(P4S4)(NH3)2 (space group No. 1) was studied in r2SCAN+D4, where its calculated density equals 1.79 g/cm³ and its ΔE vs. competing phases equals 59 meV per atom.
Mn2FeWO6 (space group P1) was studied in r2SCAN+U, where its calculated density equals 6.53 g/cm³ and its ΔE vs. competing phases equals 33 meV per atom.
V2SCl3 (space group No. 15) was studied in r2SCAN+U+rVV10, where its current spin polarization along the optimal direction equals 0.0 %, its largest altermagnetic splitting between spin-up and spin-down bands equals 0.00 eV, its average altermagnetic (AM) splitting of opposite-spin bands equals 0.000 eV and its energy gain of the most stable altermagnetic configuration over the lowest non-altermagnetic one equals -25.1 meV per magnetic atom.
Within PBE, BeSO4 (space group No. 20) is found to have an enthalpy of formation of -1.80 eV/atom. Measurements on BeSO4 (tetragonal, I-4) find a formation enthalpy of -2.0742 eV/atom (298 K).
johachidolite (CaAlB3O7) was studied in r2SCAN, where its calculated lowest direct bandgap equals 5.94 eV.
Within HSE06, BaAgP (space group No. 194) is found to have a calculated lowest direct bandgap of 1.11 eV, a calculated density of 5.84 g/cm³ and a ΔE vs. competing phases of -70 meV per atom.
Ba2Si (space group Pnma) was studied in a fit to the RPA's screening (on r2SCAN's bands), where its screening parameter μ equals 1.12 Å⁻¹.
Cs3W2Br9 (space group No. 160) was studied in r2SCAN+rVV10, where its calculated density equals 5.42 g/cm³ and its crystal binding energy relative to isolated atoms equals 3.54 eV/atom.
Within r2SCAN, LaYGe3 (space group No. 51) is found to have an enthalpy of formation of -0.82 eV/atom.
VReRuGe (space group No. 129) was studied in PBE, where its calculated density equals 12.25 g/cm³, its ΔE vs. competing phases equals 99 meV per atom, its crystal binding energy relative to isolated atoms equals 6.15 eV/atom and its density of states at the Fermi level equals 0.27 per eV per atom.
Within r2SCAN, ThRu (space group No. 62) is found to have a total magnetic moment per atom of 0.00 μ_B/atom.
Gd2NiSi2 (space group No. 12) was studied in PBE, where its volume per atom equals 19.4 Å³/atom.
Within r2SCAN, BaReO3 (space group No. 194) is found to have a volume per atom of 13.8 Å³/atom.
Within r2SCAN, Y2Ni3Ge3Si2 (space group No. 5) is found to have a volume per atom of 15.8 Å³/atom.
Within r2SCAN, La3Ni2Sn7 (space group No. 65) is found to have a shear modulus μ of 44 GPa and an elastic modulus (E) of 110 GPa.
Lu3AgN (space group No. 221) was studied in r2SCAN, where its enthalpy of formation equals -0.87 eV/atom.
Ta3W2Si3C (space group No. 193) was studied in PBE, where its volume per atom equals 14.2 Å³/atom.
PdSn4 (space group No. 68) (compare: mixture) was studied in RPBE, where its V_RPBE equals 25.66 Å³/atom and its formation energy computed using the RPBE functional equals -0.194 eV/atom. Measurements on it find a volume of 23.55 Å³/atom (diffraction) and a formation enthalpy of -135 kJ/mol.
Mn2CoNi (space group Imm2) was studied in r2SCAN, where its calculated density equals 7.79 g/cm³, its ΔE vs. competing phases equals 115 meV per atom, its crystal binding energy relative to isolated atoms equals 4.10 eV/atom and its density of states at the Fermi level equals 0.55 per eV per atom.
KRu4O8 (space group No. 87) was studied in r2SCAN, where its calculated density equals 6.17 g/cm³, its ΔE vs. competing phases equals -8 meV per atom, its crystal binding energy relative to isolated atoms equals 5.01 eV/atom and its density of states at the Fermi level equals 0.30 per eV per atom.
Within r2SCAN, CaRh2SiB (space group No. 63) is found to have a volume per atom of 15.6 Å³/atom.
ordered HgTe0.5Se0.5 (space group No. 115) was studied in r2SCAN+rVV10, where its volume per atom equals 31.8 Å³/atom.
Within r2SCAN, Ba2AgTeO6 (space group No. 139) is found to have a highest magnetic moment on any atom of 0.37 μ_B, a saturation magnetisation μ_0M_s of 0.00 T and an E(lowest non-FM order) − E(FM) of -19.8 meV per magnetic atom.
Within r2SCAN, Fe3Cr8S16 (space group No. 115) is found to have a total magnetic moment per atom of 0.37 μ_B/atom.
Within r2SCAN, RbTlBr3 (space group No. 12) is found to have a calculated density of 5.09 g/cm³, a ΔE vs. competing phases of 93 meV per atom and a crystal binding energy relative to isolated atoms of 2.54 eV/atom.
ordered LuMg0.5Zn0.5Cu (space group No. 63) was studied in r2SCAN, where its total magnetic moment per atom equals 0.00 μ_B/atom.
Within r2SCAN+rVV10, Pb(OH)2 (space group No. 157) is found to have a total magnetic moment per atom of 0.00 μ_B/atom.
Within HSE06, Rb2CaH4 (space group No. 139) is found to have a calculated lowest direct bandgap of 4.42 eV.
Within r2SCAN, La2NiH6 (space group P3m1) is found to have a ΔE vs. competing phases of 51 meV per atom.
Li2GeO3 (space group Cmc21) was studied in r2SCAN, where its total magnetic moment per atom equals 0.00 μ_B/atom.
Within GW (G0W0 from r2SCAN), Sr3CaB8O16 (space group P1) is found to have a calculated E_g of 9.70 eV.
SeS (space group C2) was studied in a learned potential, harmonic, on a structure that the potential relaxed and DFT didn't, where its lowest zone-center optical phonon frequency (MLIP, imaginary shown as negative) equals 37 cm⁻¹, its maximum phonon frequency at Γ from a machine-learned interatomic potential (no NAC) equals 483 cm⁻¹, its phonon ω_min over cell-doubling q (ML potential, < 0 if imaginary) equals 16 cm⁻¹, its most negative phonon frequency (MLIP, 0 if no imaginary modes) equals -23 cm⁻¹ and its upper limit of the phonon spectrum predicted by an ML potential equals 487 cm⁻¹.